DFT results

Cd3BiSbAs2 (P-6m2) by PET-OMat-S (machine-learned potential) (remark: without LO-TO splitting) => highest zone-center phonon frequency 223 cm-1
B3 AlP, uniaxial strain ∥ [110]: -0.8% by r2SCAN meta-GGA (remark: without LO-TO splitting) => highest zone-center phonon frequency 442 cm-1; vs observed: unstrained AlP (zincblende, F-43m): zone-centre TO phonon = 54.5 meV, or 440 cm⁻¹
zinc-blende CdO by GGA-PBEsol (remark: without LO-TO splitting) => highest zone-center phonon frequency 336 cm-1; vs observed: CdO (rocksalt, Fm-3m): highest zone-centre phonon = 262 cm⁻¹ (infrared measurements)
2H-SiC (P63mc) by DFT-LDA (remark: without LO-TO splitting) => highest zone-center phonon frequency 847 cm-1; vs observed: SiC (3-layer polytype, F-43m): highest zone-centre phonon = 795 cm⁻¹ (Raman)
NiCoPt$_2$Si$_8$ (R3m) by SevenNet-l3i5 (machine-learned potential) (remark: without LO-TO splitting) => highest zone-center phonon frequency 410 cm-1
Fe$_6$AlBiN$_2$ (Fm-3m) by PET-OMat-S (machine-learned potential) (remark: without LO-TO splitting) => highest zone-center phonon frequency 566 cm-1
SnZnPt$_2$ (F$\bar{4}$3m), pressurized to 12 GPa by GGA-PBEsol (remark: without LO-TO splitting) => highest zone-center phonon frequency 186 cm-1
MgCaF$_4$ (Cmmm), uniaxially strained by +3.6% along [100], zero transverse strain by GGA-PBE (remark: without LO-TO splitting) => highest zone-center phonon frequency 437 cm-1